At the RPBE level, hexagonal Be (space group No. 194) shows an aggregate shear modulus of 152 GPa, an E_iso of 320 GPa, a ν_iso of 0.0504, an elastic tensor component C11 of 303 GPa, an elastic tensor component C12 of 27.0 GPa and an elastic tensor component C13 of 11.1 GPa. Experimentally, it has a shear modulus of 147 GPa (isotropic), a Young's modulus of 290 GPa (293 K), a Poisson's ratio of 0.05 (293 K), a C11 of 292 GPa (hcp, 298 K), a C12 of 26.8 GPa (single crystal, 300 K) and a C13 of 14 GPa (single crystal, 300 K).

According to PBE, orthorhombic perovskite FeO3Tb has an average volume per atom of 11.5 Å^3/atom. Experiment gives it a volume of 11.39 Å³/atom (diffraction).

According to HSE06+D3, alpha-Tb (remark: 4f moments left out) has a magnetic moment per atom of 0.65 μB per atom. As measured, it has a saturation moment per atom of 9.34 μB (low-temperature saturation magnetization).

According to BEEF-vdW, rutile SnO2 (space group P42/mnm) has an elastic tensor component C33 of 368 GPa, an elastic tensor component C44 of 84.7 GPa and an elastic tensor component C66 of 177 GPa. As measured, it has a C33 of 449.6 GPa (cassiterite (rutile structure), 298 K), a C44 of 103.7 GPa (single crystal) and a C66 of 207 GPa (single crystal, ultrasonic pulse superposition).